{"compound": "Ni2PbO4", "space_group": "Fd-3m", "method": "HISS", "total magnetic moment per atom [μB/atom]": 0.57}
{"compound": "Ba1 Ir1 O6 Si1", "space_group": "#149", "system": "+2% uniaxial strain along [11-20]", "method": "vdW-DF-C09", "total magnetic moment per atom [μB/atom]": 0.14}
{"compound": "iron copper sulfide (FeCu4S4)", "space_group": "#121", "system": "+3% uniaxial strain along [001]", "method": "HSE06 hybrid DFT", "total magnetic moment per atom [μB/atom]": 0.44}
{"compound": "lead cobalt copper oxide (PbCoCu2O4)", "space_group": "#123", "method": "PBEsol+SOC", "total magnetic moment per atom [μB/atom]": 0.22}
{"compound": "barium manganese cobalt antimonide (Ba2MnCo3Sb4)", "space_group": "#21", "method": "SCAN+rVV10", "total magnetic moment per atom [μB/atom]": 0.76}
{"compound": "Sr2EuCaMg2", "space_group": "I4/mmm", "method": "r2SCAN meta-GGA", "remark": "not the ground state", "total magnetic moment per atom [μB/atom]": 1.30}
{"compound": "Co3N", "space_group": "P6322", "method": "DFT-LDA", "total magnetic moment per atom [μB/atom]": 0.67}
{"compound": "ScMnNiPt intermetallic", "space_group": "#216", "system": "on the lattice of ScMnRhPt", "method": "MS2", "total magnetic moment per atom [μB/atom]": 1.30}
{"compound": "Ru2Cu intermetallic", "space_group": "#187", "system": "on the lattice of Ru2Rh", "method": "DFT-LDA", "total magnetic moment per atom [μB/atom]": 0.00}
{"compound": "TiAu2Zn intermetallic", "space_group": "#123", "system": "on the lattice of ScAu2Zn", "method": "LDA+SOC", "total magnetic moment per atom [μB/atom]": 0.17}
{"compound": "sodium molybdenum bromide (Na2MoBr6)", "space_group": "#148", "system": "-1.5% uniaxial strain along [11-20]", "method": "SOGGA", "total magnetic moment per atom [μB/atom]": 0.22}
{"compound": "FePdCu2 intermetallic", "space_group": "#99", "system": "+2% uniaxial strain along [100]", "method": "WC", "total magnetic moment per atom [μB/atom]": 0.78}
{"compound": "FeRuPt2 intermetallic", "space_group": "#123", "method": "BEEF-vdW", "total magnetic moment per atom [μB/atom]": 1.02}
{"compound": "Heusler TaNi2Al", "system": "on the lattice of HfNi2Al", "method": "DFT-LDA", "total magnetic moment per atom [μB/atom]": 0.00}
{"compound": "Fe2Ni intermetallic", "space_group": "#227", "method": "PBEsol+SOC", "total magnetic moment per atom [μB/atom]": 1.58}
{"compound": "W3Pt6CoCu2 intermetallic", "space_group": "#65", "method": "HSE06 hybrid DFT", "total magnetic moment per atom [μB/atom]": 0.19}
{"compound": "B1 Ba2 O6 Ru1", "space_group": "#225", "method": "HSE06 hybrid DFT", "remark": "not the ground state", "total magnetic moment per atom [μB/atom]": 0.30}
{"compound": "strontium chromium niobium oxide (Sr2CrNbO6)", "space_group": "#12", "system": "+1% uniaxial strain along [010]", "method": "r2SCAN+rVV10", "remark": "not the ground state", "total magnetic moment per atom [μB/atom]": 0.30}
{"compound": "rutile molybdenum dioxide", "space_group": "#136", "system": "+1.2% shear strain between [110] and [001]", "method": "GGA-PBEsol", "total magnetic moment per atom [μB/atom]": 0.62}
{"compound": "CsCl-type iron monoaluminide", "method": "PBEsol+SOC", "total magnetic moment per atom [μB/atom]": 0.35}
{"compound": "CoNbVO6", "space_group": "P1", "method": "HSE06 hybrid DFT", "total magnetic moment per atom [μB/atom]": 0.33}
{"compound": "1T-vanadium diselenide", "system": "-0.8% biaxial strain in the (0001) plane", "method": "rVV10", "total magnetic moment per atom [μB/atom]": 0.24}
{"compound": "MnPd2Pb intermetallic", "space_group": "#225", "system": "-1.2% biaxial strain in the (001) plane", "method": "DFT-LDA", "total magnetic moment per atom [μB/atom]": 1.04}
{"compound": "magnesium vanadium oxide (Mg3VO4)", "space_group": "#13", "method": "HISS", "total magnetic moment per atom [μB/atom]": 0.00}
{"compound": "HfMnRu2 intermetallic", "space_group": "#123", "method": "r2SCAN-L", "total magnetic moment per atom [μB/atom]": 0.84}
{"compound": "strontium europium copper arsenide (SrEuCu2As2)", "space_group": "#164", "method": "PBEsol+SOC", "total magnetic moment per atom [μB/atom]": 1.16}
{"compound": "barium cobalt nickel arsenide (BaCoNiAs2)", "space_group": "#119", "method": "LAK", "total magnetic moment per atom [μB/atom]": 0.39}
{"compound": "VZrCrRu intermetallic", "space_group": "#99", "method": "GGA-PBEsol", "total magnetic moment per atom [μB/atom]": 0.11}
{"compound": "Mn2C", "space_group": "I4/mcm", "method": "HSE03", "remark": "doubtful: it relaxed to a cell whose proportions differ from the given one's by over 8%", "total magnetic moment per atom [μB/atom]": 2.27}
{"compound": "lanthanum manganese silicide (LaMn2Si2)", "space_group": "#139", "method": "HSE06 hybrid DFT", "total magnetic moment per atom [μB/atom]": 1.64, "experimental value": "net moment = 0.688 μB/atom (give or take 0.08, the ferromagnetic component of a canted order, at 3 K, by neutron diffraction, on a powder)"}
{"compound": "FeIr3", "space_group": "P4/mmm", "system": "+2.4% biaxial strain in the (110) plane", "method": "GGA-PBEsol", "total magnetic moment per atom [μB/atom]": 0.00}
{"compound": "cubic calcium ferrate(IV)", "method": "rVV10+U", "total magnetic moment per atom [μB/atom]": 0.80}